First-principles data

SG4 predicts that InB4NAs4 (R3m) has a volume per atom of 14 Å³/atom. r²SCAN gives CsScSe2 (cesium scandium selenide) (C2/c) a volume per atom of 39 Å³/atom. PET-OMAD-S (machine-learned potential) gives BaSr3Cl4Br4 (I4mm) a compression modulus of 33 GPa. optB88-vdW predicts that Li2CuPS4 (I-4) has a computed E_g of 2.1 eV. MS1 gives MoMnFeAl (P4mm) (+1.2% biaxial strain in the (100) plane) a volume per atom of 13 Å³/atom. GGA-PBEsol predicts that Au2HPS4 (P1) (biaxial ε_∥ = +3%, (001) plane) has an energy difference ΔE with respect to the unstrained lattice of 1.889 meV/atom and a mean in-plane stress σ_∥ (positive = tensile) of 0.371 GPa. HSE06+D3(BJ) gives In3Ga3SSe5 (Cm) a computed minimum direct band gap of 1.520 eV. HSE06 predicts that SrGe2Te3 (P-3m1) has a ΔH_f of -0.6 eV/atom. GGA-PBEsol gives YScAg2 intermetallic (Fm-3m) an average DOS within approximately ±0.2 eV of the Fermi level of 0.748 states/eV per atom, a Fermi velocity averaged over the Fermi surface of 4.280 10⁵ m/s, a direction-averaged Drude plasma frequency of 4.632 eV and a direction-averaged ρλ of 12.13 10⁻¹⁶ Ω m². GGA-PBEsol predicts that Pt2AuZn intermetallic (Pmm2) has an isotropic Poisson ratio (VRH) of 0.399, a longitudinal acoustic velocity (polycrystalline average) of 3.869 km s⁻¹, a polycrystalline transverse sound velocity of 1.588 km s⁻¹ and an elastic Debye temperature θ_D of 216.3 K. PET-OMat-S (machine-learned potential) gives ZnIn2SSe3 (P1) a compression modulus of 30 GPa. GGA-PBEsol predicts that magnesium thiogallate (Cmcm) has a compression modulus of 86 GPa. r²SCAN gives Li2PtO3 (C2/m) (at 5 GPa) a computed E_g of 2.5 eV. Measurements on Li2PtO3 (C2/m) at ambient pressure find a band gap of 2.3 eV (UV-visible reflectance). HSE06 gives cubic boron nitride (sheared by +1.5% between the [110] and [001] axes) a computed minimum direct band gap of 10.26 eV. In the lab, BN (hexagonal (h-BN), P63/mmc) shows a smallest direct gap of 6.4 eV (film, 300 K, photocurrent spectroscopy). r2SCAN+D3(BJ) gives CsCdAs (cesium cadmium arsenide) (C2/m) a volume per atom of 35 Å³/atom. GGA-PBEsol predicts that V2WRh (P4/mmm) (on the lattice of Ti2WRh) has a basal-plane ρ_e-ph at room temperature of 67.32 μΩ cm, a c-axis ρ_e-ph at room temperature of 100.5 μΩ cm, an electron-phonon coupling constant λ of 1.137 and a mean free path of electrons at room temperature of 1.637 nm. GGA-PBEsol gives AgInTe2 (I-42d) (+2.25% uniaxial strain along [110], other dimensions held) an energy difference ΔE with respect to the unstrained lattice of 3.400 meV/atom and an applied uniaxial stress (σ > 0 for tension) of 1.448 GPa. LMBJ predicts that BaAs2P (C2/m) has a computed E_g of 0.9 eV. GGA-PBEsol predicts that AsSAt (P2_1/m) has a m_e* of 0.15 mₑ. HSE12s predicts that Mg3SnTe4 (magnesium tin telluride) (P4/mmm) (remark: without LO-TO splitting) has a top zone-centre optical mode of 207 cm^-1. r²SCAN predicts that Ge3Sn5 (P-43m) has a computed E_g of 0.0 eV. HSE06 gives BaPb2SnTe4 (barium lead tin telluride) (P2/m) (remark: doubtful) a hole effective mass m_h* harmonically averaged over directions of 0.129 mₑ. HSE06+BSE predicts that LaCN2Br (P2_1/m) (remark: doubtful) has an exciton binding energy (lowest direct state) of 0.761 eV, an E_X (lowest bright state) of 4.009 eV and a refractive index at 589 nm including excitonic effects of 2.250. r2SCAN-L gives Hf2GeN (P63/mmc) (-1.2% biaxial strain in the (0001) plane) a volume per atom of 15 Å³/atom.